First-principles data

At the r2SCAN level, HfSiO4 (F-43m) shows a static dielectric constant of 3.7. Measurements on HfSiO4 (I41/amd) find a static permittivity of 9.71 (powder, LCR meter at 1 MHz).